Calculated properties

Compound, Space group, System, Method, Remark, Result, expt.
Mg3Zn4Se7, R3m, -, PET-MAD-S 1.6 (machine-learned potential), -, K0 54 GPa, -
PtCu, "C2, #5", -2.4% biaxial strain in the (100) plane, PBEsol, -, elastic strain energy 21.08 meV atom⁻¹; average in-plane stress (σxx + σyy)/2 (tensile > 0) -10.84 GPa, -
hexagonal iron monogermanide, "P6/mmm, #191", -, MS2, -, "near-Fermi-level density of states (DOS, window half-width ≈ 0.2 eV) 0.524 states/eV per atom; spin polarisation near the Fermi level -34.12 %; largest atomic spin magnetic moment 1.410 μ_B", "ordered moment 1.7 μB (hexagonal, for Fe, neutron diffraction)"
CsO2Cl, Cmcm, -1.5% biaxial strain in the (100) plane, HSE06, -, unit cell dimension a 6.702 Å; cell length b 6.805 Å; c 8.355 Å; ρ_calc 3.492 g/cm³; nearest-neighbor distance averaged over all atoms 1.952 Å; minimum distance from Cs to its nearest neighbors 3.153 Å, -
Ca2SbH, P4/nmm, -, HSE06, -, enthalpy of formation -1.0 eV per atom, -
WSb2, "I4/mcm, #140", -, SCAN, -, computed energy gap 0.0 eV, -
Mn4SSe3, Amm2, -, HSE06, not the ground state, computed energy gap 1.7 eV, -
antimony sesquioxide, "P2_1/m, #11", at 8 GPa, LDA, -, "computed direct gap Eg,dir 2.276 eV", "Sb2O3 (Pccn) at ambient pressure: band gap 3.32 eV (powder, UV-Vis diffuse reflectance)"
Lu2S2Te, P-3m1, -, PBEsol, -, unit cell dimension a 4.332 Å; c 7.495 Å; ρ_calc 7.383 g/cm³; nearest-neighbor distance averaged over all atoms 2.729 Å, -
chalcopyrite silver thioaluminate, -, at 1 GPa, HSE12, -, "computed direct gap Eg,dir 3.625 eV", "AgAlS2 (chalcopyrite, I-42d) at ambient pressure: band gap 3.13 eV"
NbI5, P-1, at 4 GPa, r2SCAN+D3(BJ), doubtful, electron effective mass 1.38 m0, -
Ta3Nb2Fe, "Cmmm, #65", spins alternating (001) planes, PBEsol, -, V/N 16 Å3/atom, -
PbCuF4, "C2/m, #12", -, SevenNet-0 (machine-learned potential), -, GH 17.50 GPa; aggregate Young's modulus Y (VRH) 45.86 GPa; ν (Hill average) 0.310; polycrystalline longitudinal sound velocity 3.258 km s⁻¹; polycrystalline transverse sound velocity 1.709 km s⁻¹; θD from the mean sound velocity 225.7 K, -
Ge10Sn3SiC2, "Cm, #8", +1.2% uniaxial strain along [010], SevenNet-l3i5 (machine-learned potential), -, V/N 23 Å3/atom, -
Sn3TiS4Se4, "P2/m, #10", -, r2SCAN+D3(BJ), -, enthalpy of formation -0.7 eV per atom, -
Cd6TiO8, "Fm-3m, #225", at 6 GPa, LC-ωPBE, -, computed energy gap 7.0 eV, -
Hg2Pb3SnS6, P3m1, -, PBEsol, -, enthalpy of formation -0.4 eV per atom, -
MoMn3Te8, R-3m, -, PBEsol+DMFT, -, computed energy gap 0.0 eV, -
CuInSn2O6, "R3, #146", -, MS2, doubtful: it includes the strain energy of another functional's geometry, enthalpy of formation -1.5 eV per atom, -
CoPt2Ni3Si6, "P4mm, #99", -, M06-SX, -, "near-Fermi-level density of states (DOS, window half-width ≈ 0.4 eV) 0.107 states/eV per atom", -
K4AuI2Cl, Imma, -, PBEsol, -, enthalpy of formation -1.3 eV per atom, -
Co4PtCu, "Pmm2, #25", -, HSE12, doubtful: the cell isn't fully relaxed, V/N 13 Å3/atom, -
Ti2Rh2GaAl, P-6m2, -, PBEsol, -, "near-Fermi-level density of states (DOS, window half-width ≈ 0.2 eV) 0.639 states/eV per atom; GH 57.80 GPa; aggregate Young's modulus Y (VRH) 156.5 GPa; elastic stiffness constant C11 306.6 GPa; elastic stiffness constant C12 156.9 GPa; elastic stiffness constant C13 94.74 GPa", -
Sc4Al3N7, "R3m, #160", -, HSE06, -, enthalpy of formation -1.7 eV per atom, -